r²SCAN predicts that orthorhombic CmCoH4 (space group Cmcm) has an average volume per atom of 8.7 Å³/atom.
r²SCAN gives orthorhombic Ba2Pt2Zn (space group Immm) an average volume per atom of 26.0 Å³/atom.
r2SCAN+U predicts that rhombohedral NaCo2TeO6 (space group R3) has an average volume per atom of 10.9 Å³/atom.
r²SCAN predicts that Hf3AlB4 (space group Pmmm) has an average volume per atom of 11.9 Å³/atom.
r2SCAN+U gives SrMg30FeO32 (space group P4/mmm) an average volume per atom of 9.6 Å³/atom.
r²SCAN gives tetragonal ZrNb2 (space group I4/mmm) an average volume per atom of 19.7 Å³/atom.
r²SCAN gives monoclinic Cs2CdThO4 (space group P2/m) an average volume per atom of 19.6 Å³/atom.
r²SCAN gives tetragonal HfPd9Zn2 (space group P4/mmm) an average volume per atom of 15.0 Å³/atom.
r²SCAN predicts that tetragonal RuPd4Pt15 (space group P4/mmm) has an average volume per atom of 15.1 Å³/atom.
r2SCAN+rVV10 predicts that trigonal SrYInCl6 (space group P-31c) has an average volume per atom of 32.1 Å³/atom.
r²SCAN gives orthorhombic Cu4Au3Zn4 (space group Immm) an average volume per atom of 13.9 Å³/atom.
r²SCAN predicts that monoclinic Sr3CuIn3 (space group C2/m) has an average volume per atom of 31.1 Å³/atom.
r²SCAN predicts that monoclinic Zr2Ti3Sn4 (space group P21/c) has an average volume per atom of 20.6 Å³/atom.
r²SCAN gives MnFe5 (space group Cm) an average volume per atom of 12.6 Å³/atom.
r2SCAN+rVV10 predicts that monoclinic C14H12N2O3 (space group Cc) has an average volume per atom of 9.1 Å³/atom.
r2SCAN+U predicts that K2InPuCl6 (space group P21/c) has an average volume per atom of 32.3 Å³/atom.
r2SCAN+U gives monoclinic Rb3NiO3 (space group C2/m) an average volume per atom of 19.7 Å³/atom.
r²SCAN gives tetragonal Pd6AuZn (space group P4/mmm) an average volume per atom of 15.0 Å³/atom.
r2SCAN+rVV10 gives cubic RbK2P (space group Fm-3m) an average volume per atom of 31.0 Å³/atom.
r²SCAN gives orthorhombic CrRh4Al3 (space group Pmmm) an average volume per atom of 13.4 Å³/atom.
r²SCAN predicts that Tl2USi4O12 (space group C2/c) has an average volume per atom of 16.0 Å³/atom.
r²SCAN predicts that tetragonal ZrTa4Ru5 (space group P4/mmm) has an average volume per atom of 16.1 Å³/atom.
r²SCAN predicts that triclinic Na4PuO4(OH)3·2H2O (space group P-1) has an average volume per atom of 10.9 Å³/atom. When Na4PuO4(OH)3·2H2O (P-1) is measured, the volume is 11.02 Å³/atom (100 K, diffraction).
r²SCAN gives monoclinic Ba3Ga2Ge4 (space group C2/m) an average volume per atom of 27.9 Å³/atom.
r2SCAN+U+rVV10 gives rhombohedral CoMn3O8 (space group R-3m) an average volume per atom of 10.3 Å³/atom.
r2SCAN+rVV10 predicts that tetragonal Ni11Ge2Se4 (space group P4mm) has an average volume per atom of 13.6 Å³/atom.
r²SCAN predicts that Mo2NiRu (space group P4/mmm) has an average volume per atom of 13.7 Å³/atom.
r2SCAN+rVV10 gives trigonal Sn4I7Br (space group P3m1) an average volume per atom of 39.7 Å³/atom.
r²SCAN gives hexagonal Ti6SiBi2 (space group P-62m) an average volume per atom of 18.6 Å³/atom.
r²SCAN gives hexagonal Co2Nb9S6 (space group P-62m) an average volume per atom of 18.2 Å³/atom.
r²SCAN predicts that Ba6NpO8 (space group Fm-3m) has an average volume per atom of 21.6 Å³/atom.
r²SCAN gives VPd3Au12 (space group P4/mmm) an average volume per atom of 16.9 Å³/atom.